{"formula": "PtSi2", "sg": "No. 225", "xc": "rMS-RPBEl", "volume [Å³/atom]": 16.0}
{"formula": "Zr3Sc3Ru2Pd4", "sg": "No. 139", "case": "-1.6% equibiaxial strain in (110)", "xc": "HSE06", "volume [Å³/atom]": 17.4}
{"formula": "LiNbO3-type MgTiO3", "sg": "No. 161", "lab value": "MgTiO3 (R-3): volume = 10.26 Å³/atom (diffraction)", "xc": "LDA", "volume [Å³/atom]": 9.9}
{"formula": "PdPtH6", "sg": "No. 148", "xc": "TM", "volume [Å³/atom]": 7.8}
{"formula": "PbZn2HgSe2Te2", "sg": "No. 8", "xc": "PET-OMat-S (machine-learned potential)", "volume [Å³/atom]": 31.1}
{"formula": "CrAl2ScN", "sg": "No. 123", "xc": "PET-OMat-S (machine-learned potential)", "volume [Å³/atom]": 14.1}
{"formula": "rutile SnO2", "lab value": "volume = 11.92 Å³/atom (diffraction)", "xc": "PET-MAD-S 1.6+D3(BJ) (machine-learned potential)", "volume [Å³/atom]": 12.0}
{"formula": "Sb4Se4TeS", "sg": "P2/m", "case": "-1.5% biaxial strain in the (001) plane", "xc": "rVV10", "volume [Å³/atom]": 28.2}